Calculated properties

## monoclinic Cu2SiS3 [Cc, #9]
r2SCANh results
theoretical minimum direct energy gap: 2.39 eV
theoretical density: 3.98 g cm⁻³
decomposition energy (negative if stable): -15 meV/atom
experiment: band gap = 2.56 eV (powder), density = 3.63 g/cm³ (low-temperature)

## rhombohedral calcium lanthanum arsenide (Ca3LaAs3) [R3c, #161]
hybrid DFT (HSE06) results
theoretical minimum direct energy gap: 1.63 eV